Computed values

crystal & space group & case & theory & remark & result & experiment \\
\hline
lithium peroxide & #189 & [1$\bar{1}$00] axis strained uniaxially by +3% & optB88-vdW & - & average volume per atom 9 Å³/atom & unstrained LiO (P63/mmc): volume = 8.47 Å³/atom (diffraction) \\
CdRbClBr$_2$ & #11 & - & PBEsol & doubtful & directional harmonic mean hole mass ⟨1/m$_h$*⟩⁻¹ 3.401 m0 & - \\
lithium indium bismuth iodide LiIn$_2$BiI$_6$ & #146 & - & HSE06 & - & volumetric mass density 4.285 g/cm3; average nearest-neighbour interatomic distance 3.149 angstrom; lattice parameter a 7.975 angstrom; c lattice constant 25.48 angstrom; ⟨d$_{NN}$⟩ (Li site, 6-fold coordination) 3.085 angstrom & - \\
In2Al3P5 & I-4m2 & at 1 GPa & PBEsol & - & calculated E$_g$ (direct) 1.485 eV & - \\